Calculated properties

- TaGe2Sb (R3m), (11-20) surface, d_slab = 3.7 Å: PBE calculated smallest direct gap 0.578 eV
- antifluorite lithium sulfide, (110) surface, d_slab = 10.1 Å: PBE calculated smallest direct gap 3.455 eV
- 4H-silicon carbide (P6_3mc), (10-10) surface, 8.0 Å thick hydrogen-passivated film: RPBE calculated smallest direct gap 2.847 eV; vs observed: bulk SiC (3C, F-43m): smallest direct gap = 6.0 eV (298 K)
- AlB2N3 (Imm2), (100) surface, d_slab = 5.5 Å: PBE calculated smallest direct gap 2.854 eV
- AlN (aluminum nitride), (10-10) surface, d_slab = 16.2 Å: PBEsol calculated smallest direct gap 2.893 eV; vs observed: bulk AlN (2H, P63mc): band gap = 6.05 eV (direct)
- MoSeTe (Pmn2_1), 2D form, 4 monolayers: HSEsol (remark: doubtful: the step to a band edge, which was taken from another method's bands, may not hold here) calculated smallest direct gap 0.406 eV
- W4SSe7 (Cm): LDA calculated smallest direct gap 1.483 eV
- wurtzite magnesium telluride, (10-10) surface, d_slab = 15.8 Å: LDA calculated smallest direct gap 2.246 eV; vs observed: bulk MgTe (β, wurtzite, P63mc): band gap = 3.49 eV (direct)
- TaVO5 (P21/m): PBEsol calculated smallest direct gap 1.808 eV
- AgNO2 (silver nitrite) (Imm2), 2D form, 5 monolayers: optB86b-vdW calculated smallest direct gap 1.454 eV
- Cd2SeTe (P3m1), (11-20) surface, 6.7 Å film: HSE06@PBE calculated smallest direct gap 2.376 eV
- SnGe4STe4 (Cm), (010) surface, d_slab = 4.2 Å: HSE06@PBE calculated smallest direct gap 1.364 eV
- SnO (tin monoxide) (Pnma): LDA calculated smallest direct gap 2.057 eV; vs observed: SnO (P4/nmm): smallest direct gap = 2.27 eV
- BiSb (bismuth antimonide) (R3m), (11-20) surface, d_slab = 11.2 Å: PBE0@PBE (remark: doubtful: the step to a band edge, which was taken from another method's bands, may not hold here) calculated smallest direct gap 0.909 eV
- magnesium zinc selenide MgZnSe2 (P3m1), (11-20) surface, d_slab = 4.1 Å: PBE0@PBE calculated smallest direct gap 4.607 eV
- TiSi3C4 (P3m1), (11-20) surface, d_slab = 6.3 Å: LDA calculated smallest direct gap 1.056 eV
- tetragonal BaO2 (I4/mmm): HSE06@PBE calculated smallest direct gap 3.947 eV
- WMoS2Te2 (Cm): HSE06@PBE calculated smallest direct gap 1.499 eV
- Pb3SSeTe (P3m1), (11-20) surface, 8.9 Å film: HSE06@PBE calculated smallest direct gap 1.803 eV
- AlCl3 (C2/m), sheet, 2 layers: PBE0@PBE calculated smallest direct gap 7.629 eV
- stishovite (silica), (100) surface, d_slab = 10.6 Å: optB88-vdW calculated smallest direct gap 4.372 eV; vs observed: bulk SiO2 (P42/mnm): optical gap = 8.75 eV (single crystal, 290 K, optical absorption threshold)
- hexagonal zinc telluride (P6_3mc): r²SCAN calculated smallest direct gap 1.710 eV; vs observed: ZnTe (P63mc): band gap = 2.3 eV (nanostructure, micro-photoluminescence of single nanowires at room temperature)
- In3AlN4 (P3m1), (11-20) surface, 8.6 Å film: PBEsol calculated smallest direct gap 0.623 eV
- rutile-type zirconium dioxide, (100) surface, d_slab = 9.8 Å: r²SCAN calculated smallest direct gap 4.404 eV; vs observed: bulk ZrO2 (monoclinic, P21/c): smallest direct gap = 5.3 eV (electron energy loss spectroscopy)
- Al4P2AsSb (Cm), (010) surface, d_slab = 6.1 Å: HSE06@PBE (remark: doubtful: the step to a band edge, which was taken from another method's bands, may not hold here) calculated smallest direct gap 0.839 eV
- PbCdSeTe (P3m1), (11-20) surface, d_slab = 4.6 Å: HSEsol calculated smallest direct gap 2.846 eV
- AgHF2 (silver bifluoride) (R-3m): HSE06@PBE calculated smallest direct gap 3.538 eV
- zinc metagermanate ilmenite: r2SCAN+D3(BJ) calculated smallest direct gap 3.436 eV
- CdSnO3 (Pnma), (001) surface, 11.0 Å film: PBE calculated smallest direct gap 0.753 eV; vs observed: bulk CdSnO3 (Pnma): optical gap = 3.0 eV (at an unstated temperature)
- indium scandium nitride InSc2N3 (P3m1), (11-20) surface, d_slab = 5.2 Å: HSE06 calculated smallest direct gap 1.992 eV
- InTe (indium monotelluride) (R3m), 2D form, 3 monolayers: PBE0@PBE calculated smallest direct gap 1.759 eV; vs observed: InTe (P63/mmc): band gap = 1.8 eV (film, 2 layers, scanning tunnelling spectroscopy)
- black zinc diphosphide, (001) surface, d_slab = 3.7 Å: PBE calculated smallest direct gap 0.925 eV; vs observed: bulk ZnP2 (beta, monoclinic, P21/c): band gap = 1.6 eV (exciton optical spectroscopy)